DFT results

formula; symmetry; theory; cell volume per atom [Å3/atom]; experimental value
ordered Ge0.8Si0.2; C2/m; SevenNet-l3i5 (machine-learned potential); 23.0; -
zircon-type ScPO4; -; GGA-PBEsol; 10.5; volume 10.43 Å³/atom (diffraction)